First-principles data

Li2PtGa (F-43m, No. 216) by r2SCAN -> D(E) averaged from about 0.2 eV below to about 0.2 eV above EF 0.322 states/eV per atom, ⟨vF⟩ 9.120 10⁵ m/s, VRH shear modulus G 36.75 GPa, polycrystalline Young's modulus (Hill) 97.24 GPa, elastic stiffness coefficient c11 111.5 GPa, elastic stiffness coefficient c12 81.67 GPa
In3GaSe3S, 2D slab by PBE (remark: doubtful) -> VBM depth below vacuum 5.9 eV
alpha-ZrSi (Pnma) by PET-MAD-S 1.6 (machine-learned potential) -> atomic volume 18 Å^3/atom [measured: volume 17.41 Å³/atom (diffraction)]
Hf2SiN4 (Cc) by MS2 -> hole eff. mass (directional harmonic avg.) 2.103 m_0